Calculations on LiTbO2 [Pnma, orthorhombic] with HSE06 yield a volume of 12.6 Å³ per atom.
Calculations on TlC4F [P1, triclinic] with r²SCAN+rVV10 yield a volume of 13.6 Å³ per atom.
With r2SCAN, we obtain for CuGaF6 [P42nm] a volume of 11.3 Å³ per atom.
Calculations on NbPb7Se2 [P3m1, trigonal] with r2SCAN yield a volume of 28.5 Å³ per atom.
With rev-vdW-DF2, we obtain for HgGaCl4 [C2/m, monoclinic] a volume of 30.1 Å³ per atom.
Experimentally, MgVO3 (Cmmm) has a volume of 13.88 Å³/atom (diffraction). With r²SCAN+U, we obtain for MgVO3 [P-1] a volume of 10.0 Å³ per atom.
With r2SCAN, we obtain for PbBi2TiO6 [Cmc21, orthorhombic] a volume of 16.2 Å³ per atom.
With r²SCAN+rVV10, we obtain for LiOH·2H2O [P1] a volume of 7.0 Å³ per atom.
Calculations on Sr7Sb4 [C2/m, monoclinic] with r2SCAN yield a volume of 38.9 Å³ per atom.
With PBE, we obtain for Mn3Al [Pm-3n, cubic] a volume of 11.8 Å³ per atom.
Experiment gives FeTi2O5 (Cmcm) a volume of 11.62 Å³/atom (diffraction). With r2SCAN, we obtain for FeTi2O5 [Cmcm, orthorhombic] a volume of 11.4 Å³ per atom.
Calculations on NaFeCr2O8 [C2/m, monoclinic] with PBE yield a volume of 14.2 Å³ per atom.
Calculations on LiSrVO4 [I-4] with PBEsol yield a volume of 13.4 Å³ per atom.
Calculations on EuSiN2 [P21/c, monoclinic] with r2SCAN yield a volume of 13.5 Å³ per atom.
Calculations on Si2B2O7 [C2, monoclinic] with r2SCAN yield a volume of 13.8 Å³ per atom.
Calculations on Li3PrAs2 [P-3m1, trigonal] with r2SCAN yield a volume of 18.8 Å³ per atom.